{"compound": "manganese thiophosphate", "space_group": "C2/m", "method": "PBE0", "calculated smallest direct band-gap energy Eg,dir [eV]": 3.94, "observed": "optical gap = 2.94 eV (with localised transitions between d levels at lower energies, at 5 K)"}